PBEsol run on InTa4Te4Se4 (No. 216) finished: enthalpy of formation = -0.55 eV atom⁻¹
PBEsol run on potassium niobate (KNbO3) (No. 12) finished: mean atomic volume = 15.6 A^3/atom; vs experiment: KNbO3 (P4mm): volume = 12.98 Å³/atom (diffraction)
LDA (VWN) run on SbTaBi2I2 (No. 187) finished: density of electronic states g(E) within roughly 0.2 eV on either side of the Fermi level = 0.708 states/eV per atom
PBE0 run on selenium disulfide (SeS2) (No. 5), under biaxial strain of -1% in the (010) plane finished: computed minimum direct band gap = 3.238 eV
PBE run on ZrHfSi2O8 (No. 82), -1% uniaxial deformation along [001] (remark: doubtful) finished: average electron effective mass = 9.33 m₀
PET-MAD-S 1.6 (machine-learned potential) run on Bi2Se3O10 (No. 15), under biaxial strain of -2.4% in the (001) plane finished: mean atomic volume = 14.4 A^3/atom; vs experiment: unstrained Bi2Se3O10 (C2/c): volume = 14.59 Å³/atom (173 K, diffraction)
GW (G0W0@PBE) run on t-hafnium oxide, under biaxial strain of +1% in the (110) plane finished: computed minimum direct band gap = 6.379 eV; vs experiment: unstrained HfO2 (monoclinic, P21/c): smallest direct gap = 5.61 eV (powder, 300 K, diffuse reflectance)
SevenNet-0 (machine-learned potential) run on PtNiSr (No. 74) finished: enthalpy of formation = -0.41 eV atom⁻¹
r²SCAN run on InSc2N3 (No. 164), -2% uniaxial deformation along [0001] finished: mean ε_trans = 0.397 %
HSE03 run on ZnGeN2 (P3m1), on the lattice of ZnSiN2 finished: computed minimum direct band gap = 0.691 eV; vs experiment: unstrained ZnGeN2 (Pna21): band gap = 3.3 eV (approximate value)
rVV10 run on AlB3N2As2 (No. 25) finished: mass per unit volume = 3.501 g/cm^3, mean distance to the closest neighbouring atom = 1.673 Å, a-axis lattice constant = 2.607 Å, b lattice parameter = 5.509 Å, lattice parameter c = 7.836 Å, mean distance between the As site and its first-shell neighbors = 2.112 Å
HSE06@PBE run on Ga3InSe3S (No. 156), under biaxial strain of -2.4% in the (0001) plane finished: computed VBM–CBM gap = 1.99 eV
revPBE run on ideal β-cristobalite GeO2 (Fd-3m), at 1.5 GPa finished: average electron effective mass = 0.31 m₀
r²SCAN run on SnCr2O6 (No. 41) finished: net magnetic moment μ = 0.44 μB per atom
PET-OMat-S (machine-learned potential) run on Al3PAsSb (No. 156) finished: C44 = 31.16 GPa, Poisson's ratio (Voigt–Reuss–Hill average) = 0.265, hardness (Vickers, empirical estimate) = 5.233 GPa, longitudinal sound speed in the polycrystalline material = 5.591 km/s, transverse elastic wave velocity in the polycrystal = 3.164 km/s, Debye temperature from elastic wave velocities = 359.8 K
PBEsol run on HfZrTi2O8 (Pm), +1.5% uniaxial strain along [010] finished: average electron effective mass = 1.28 m₀